| formula | symmetry | system | theory | remark | volume per atom [Å³ per atom] | experiment |
|---|---|---|---|---|---|---|
| Ga4TeSeS2 | Cm | - | LDA | - | 24 | - |
| potassium thallium tantalum oxide (KTl2TaO4) | Cm | -0.5% biaxial strain in the (001) plane | SevenNet-0 (machine-learned potential) | - | 22 | - |
| CaZrSi2O7 | C2 | - | r2SCAN+D3(BJ) | - | 12 | volume = 12.38 Å³/atom (diffraction) |
| Mg-Ir-Au compound Mg6Ir2Au | P-3m1 | - | HSEsol | - | 17 | - |
| BaSrGe4P4 | P2/m | - | r2SCAN+rVV10 | - | 23 | - |
| Ti-Al compound TiAl5 | C2/m | - | EAM (force field) | - | 17 | - |
| Hf-V-Ru compound HfV3Ru4 | P4/mmm | - | HSEsol | doubtful | 14 | - |
| ordered Rb0.6Na0.4I | Immm | - | r²SCAN | - | 42 | - |